Computed values

InSSbTe2, two-dimensional structure by PET-OMAD-S (machine-learned potential) → energy of formation -0.17 eV/atom
In4N3P (space group Pmm2, #25) by DFT-PBEsol → volume 17.6 Å³/atom
Hf2NbO8Zr (space group Pmm2, #25), +1.5% uniaxial strain along [100], other dimensions held by AM05 (remark: doubtful) → density of states within about 0.4 eV of the Fermi level 0.255 states/eV per atom
Co2MoW (space group Cmmm, #65) by AM05 → volume 12.5 Å³/atom
MgZn3O4 (space group P3m1), +1% uniaxial strain along [0001] by DFT-PBEsol → lattice constant a 3.241 Å, lattice constant c 10.47 Å, density 4.960 g/cm³, mean distance to the nearest neighbour 1.975 Å, shortest distance from Mg to its first shell of neighbours 1.963 Å, longest distance from Mg to its first shell of neighbours 1.988 Å
trigonal Se, +1.6% uniaxial strain along [11-20] by PBE+D3(BJ) → lattice constant a 4.044 Å, lattice constant c 5.128 Å, density 5.365 g/cm³, mean distance to the nearest neighbour 2.443 Å, shortest distance from Se to its first shell of neighbours 2.443 Å, longest distance from Se to its first shell of neighbours 2.448 Å; vs experiment: unstrained Se (gray (hexagonal), P3121): a = 4.36, c = 4.95 Å; unstrained Se (hexagonal (metallic), P3121): density = 4.79 g/cm³
SnTaTe4 (space group P2/m, #10) by PBE+D3(BJ) → density of states within about 0.2 eV of the Fermi level 0.423 states/eV per atom
Al2Zn (space group P-3m1, #164), -1% biaxial strain in the (0001) plane by DFT-r2SCAN → density of states within about 0.2 eV of the Fermi level 0.329 states/eV per atom, mean Fermi velocity 13.20 10⁵ m/s, energy relative to the unstrained cell 2.146 meV/atom, mean in-plane stress, positive in tension -2.408 GPa
anatase-type O2Zr, -0.5% uniaxial strain along [001] by DFT-PBE → volume 14.6 Å³/atom; vs experiment: unstrained O2Zr (P21/c): volume = 11.74 Å³/atom (diffraction)
As3HgKO6 (space group R3, #146) by DFT-r2SCAN → computed band gap 2.00 eV
ScAl3O6 (space group R3) by DFT (LDA) (remark: doubtful) → hole mass (harmonic mean over directions) 1.047 m_e
HfO4Zr (space group P-4m2, #115), +3% uniaxial strain along [110] by vdW-DF2 (remark: doubtful) → hole mass (harmonic mean over directions) 1.536 m_e
PtS4Zr, two-dimensional structure by HSE06@PBE → computed smallest direct gap 2.174 eV
Ag2GeS3 (space group Cc, #9) by DFT-r2SCAN → energy of formation -0.31 eV/atom; vs experiment: Ag2GeS3 (Cmc21): formation enthalpy = -198 kJ/mol (298 K, EMF)
Cd4S3Se (space group Pmm2), +1.6% biaxial strain in the (001) plane by DFT-PBE → lowest optical phonon at the zone centre (negative if imaginary) 43.80 cm⁻¹
Fe3Mn2 (space group Fmmm, #69), -1.2% uniaxial strain along [010] by MEAM (force field) → volume 11.9 Å³/atom